DFT results

Formula & Symmetry & System & Functional & Remark & Computed Eg [eV] & lab value \\
\hline
NaAg3Li4S4 & P-43m, cubic & under biaxial strain of +1% in the (001) plane & HSEsol & - & 1.97 & - \\
CoPtNi2Si4 & Pm & -1.2% biaxial strain in the (001) plane & LDA & - & 0.00 & - \\
K2As2SnS6 & P-3 & +1.5% uniaxial strain along [11-20] & PBEsol & - & 1.20 & unstrained K2As2SnS6 (P-3): band gap = 1.89 eV (powder, diffuse reflectance) \\
kotoite (Mg3B2O6) & - & - & PBE0@PBE & - & 8.05 & - \\
Hf2SnSiO8 & Imm2 & - & PBE0@PBE & - & 5.16 & - \\
ordered Si0.5Sn0.5 & Pmma, orthorhombic & (001) in-plane biaxial strain of -2.4%, no out-of-plane cell relaxation & PBE0 & - & 0.00 & - \\
wurtzite ZnO & - & uniaxial [11-20] strain of +0.5% & PBE & - & 0.73 & unstrained ZnO (P63mc): band gap = 3.2 eV (300 K) \\
Mg2HfZrO6 & P4/mmm & - & HSE06@PBE & - & 2.14 & - \\
HfS3 & P2_1/m, monoclinic & under biaxial strain of +1.5% in the (001) plane & PBE+D3(BJ) & - & 1.18 & unstrained HfS3 (P21/m): band gap = 1.95 eV \\
SbNbS4 & P3m1, trigonal & - & SCAN & - & 0.00 & - \\
Ga5Al2P2As5 & R3m & on the lattice of In5Al2P2As5 & PBEsol & - & 0.00 & - \\
Cu2GaScO4 & P-3m1, trigonal & at the lattice parameters of Cu2GaAlO4 & GW (G₀W₀@PBE) & - & 2.66 & - \\
GeSi2 & Imm2, orthorhombic & under biaxial strain of -0.8% in the (001) plane & GW (G₀W₀@PBE) & - & 0.89 & - \\
geikielite (MgTiO3) & - & - & r²SCAN & - & 3.94 & band gap = 3.7 eV (298 K) \\
anti-K2NiF4-type Sr4Sb2O & - & - & HSE06@PBE & - & 1.60 & - \\
ordered W0.5Mo0.5S0.5Se1.5 & P3m1, trigonal & - & GFN1-xTB (tight binding) & doubtful: it relaxed to a cell whose proportions differ from the given one's by over 8% & 0.85 & - \\